Calculated properties

Formula	Space group	Case	Method	Volume [Å³/atom]	measured
WTiSiGe3	No. 8	-	PET-OMAD-S (machine-learned potential)	14.8	-
NaHf2N3	No. 164	-0.5% equibiaxial strain in (0001)	PET-MAD-S 1.6 (machine-learned potential)	12.4	-
In3GaAl2N6	No. 156	+2.4% equibiaxial strain in (0001)	rev-vdW-DF2	14.0	-
Na2HOCl	No. 11	-	OFR2	14.6	-
TaAg3	No. 187	-	MS2	17.0	-
GaCl2I	No. 2	at p = 0.5 GPa	MACE-MPA-0+D3(BJ) (machine-learned potential)	31.1	-
BeHg3Te4	No. 215	-	PET-MAD-S 1.6 (machine-learned potential)	31.8	-
platinum ditelluride (PtTe2)	No. 164	-	vdW-DF-C09	25.0	volume = 24.43 Å³/atom (diffraction)
CdGa4Sb4S	No. 160	-	PET-OMAD-S (machine-learned potential)	27.8	-
Ti2WNi	No. 225	under uniaxial strain of +0.5% in the [001] direction	PBEsol	14.2	-
TiSn	No. 191	-	r2SCAN	22.7	-
titanium dioxide-II	No. 60	-	GFN1-xTB (tight binding)	9.2	TiO2 (P42/mnm): volume = 10.41 Å³/atom (diffraction)
ordered Ba0.5Ca0.5Cu2Si2N	No. 65	-	r2SCAN	15.7	-
distrontium cuprate (Sr2CuO3)	No. 71	under uniaxial strain of +2% in the [001] direction	r2SCAN	14.6	unstrained Sr2CuO3 (Immm): volume = 14.54 Å³/atom (diffraction)
yttrium disilicide (YSi2)	No. 191	-	LDA	18.2	volume = 17.53 Å³/atom (diffraction)
silver(II) oxide (AgO)	No. 131	-	SCAN+rVV10	14.3	AgO (C2/c): volume = 13.33 Å³/atom (diffraction)
Ti6O	P-31m	-2% uniaxial strain along [11-20]	PBEsol	14.7	unstrained Ti6O (P-31m): volume = 15.43 Å³/atom (diffraction)
BaCaMgTe3	No. 63	+3% equibiaxial strain in (100)	vdW-DF3-opt2	35.2	-
ordered Si0.5Ge0.5	No. 44	at p = 2 GPa	GFN1-xTB (tight binding)	23.7	-
M'-lutetium tantalate	-	+2.4% equibiaxial strain in (100)	r2SCAN	12.3	unstrained LuTaO4 (P2/c): volume = 11.92 Å³/atom (diffraction)
V3GaO8	Cm	-3.6% uniaxial strain along [010]	HSE06	11.5	-
BeHg3S4	No. 121	-	r2SCAN	22.4	-
OsOCl2	No. 71	-	HSE06+D3(BJ)	18.0	-
C2INO	P-1	-	r2SCAN+D3(BJ)	21.2	-